crystal & symmetry & system & method & remark & result & experiment \\
\hline
Ti3C2Si & P63/mmc & - & GGA-PBEsol & - & ab-plane electron-phonon resistivity at 300 K 14.12 uOhm cm; phonon-limited resistivity along the c axis at 300 K 19.43 uOhm cm; λep 0.282; electron MFP at 300 K 10.98 nm & resistivity 22.2 μΩ cm (312 MAX phase, ceramic, 298 K), resistivity 22 μΩ cm (312 MAX phase, 300 K) \\
ordered Mg0.5Cd0.5O & R3m & 2 GPa & LDA & without LO-TO splitting & highest phonon wavenumber at q = 0 (without LO–TO splitting) 588 1/cm & - \\
BeO & F-43m & - & TASK & - & calculated energy gap 9.06 eV & BeO (wurtzite, P63mc): band gap 10.6 eV \\
Ga1 In3 S3 Te1 & Pm & (001)-plane biaxial strain: +1% & GGA-PBEsol & - & strain energy Es 0.939 meV/atom; average in-plane normal stress (+ tensile, − compressive) 0.598 GPa & - \\